Calculated properties

Formula & Space group & System & measured & Method & Remark & Magnetic moment [μB/atom] \\
\hline
Cs$_2$KVBr$_6$ & Fm$\bar{3}$m & - & - & DFT (r2SCAN) & - & 0.20 \\
PdFeCl$_4$ & I$\bar{4}$ & ferromagnetic alignment & - & rMS-RPBEl & - & 0.67 \\
FePtNiCu & I$\bar{4}$m2 & at the lattice parameters of FePtPdCu & - & vdW-DF2 & - & 0.99 \\
Co$_7$Ir & I4/mmm & - & - & DFT-PBEsol & doubtful: it relaxed to a cell whose proportions differ from the given one's by over 8% & 1.62 \\
UCu$_2$Si$_2$ & P4/nmm & (100)-plane biaxial strain: +2% & unstrained UCu2Si2 (I4/mmm): saturation moment per atom = 0.31 μB (single crystal, 4.2 K, magnetisation) & DFT (r2SCAN) & - & 0.50 \\
MnCo2Ga3 & P4/mmm & - & - & DFT (r2SCAN) & - & 0.44 \\
MgMn2Pt9 & P4/mmm & - & - & DFT (r2SCAN) & - & 0.74 \\
Mn$_2$Au$_3$ & I4/mmm & - & - & revTPSS & - & 1.67 \\
CuGeF$_4$ & C2/c & - & - & PBEsol+U & - & 0.17 \\
C$_{14}$H$_8$Fe$_2$N$_6$O$_4$S$_4$ & P$\bar{1}$ & - & - & rVV10 & - & 0.05 \\
CsCl-type FeAl & - & [110] axis strained by +2%, remaining dimensions unchanged & - & DFT (LDA) & - & 0.33 \\
V$_3$S$_4$Se$_2$ & P3m1 & - & - & rVV10 & - & 0.29 \\